Computed values

Si7Ge (space group P-43m), +2.4% biaxial strain in the (001) plane, other dimensions held by DFT-r2SCAN → calculated bandgap energy 0.5 eV
MoW2VS8 (space group P-6m2, hexagonal) by DFT (LDA) → magnetization M 0.0 μB/atom
ordered Hf0.5Zr0.5TeSe, sheet, +1.6% biaxial strain in its plane by DFT-HSE06 → calculated minimum direct energy gap 0.486 eV
Mn4CaO8 (space group R-3m, rhombohedral), -1% biaxial strain in the (0001) plane by DFT-PBEsol → near-Fermi-level density of states (DOS, window half-width ≈ 0.4 eV) 0.373 states/eV per atom, DOS spin polarization near EF -99.27 %, highest spin moment of any atom 2.111 μB, E(ε) − E(0) 2.460 meV atom⁻¹, average in-plane stress (tensile positive) -3.347 GPa
VCoSe4 (space group Cmmm, orthorhombic) by DFT-r2SCAN → calculated bandgap energy 0.0 eV
SrRbBr2I (space group P4/mmm, tetragonal) by DFT-PBE (remark: without LO-TO splitting) → highest optical phonon frequency at Γ 164 cm⁻¹
HgZnSTe (space group P3m1) by MACE-MPA-0 (machine-learned potential) → atomic volume 28 Å³/atom
tetragonal strontium titanate (space group I4/mcm, tetragonal), +2% uniaxial strain along [001] by DFT (LDA) → calculated minimum direct energy gap 1.962 eV [expt.: unstrained SrTiO3 (perovskite, I4/mcm): band gap 3.26 eV (single crystal, 3 K, optical absorption)]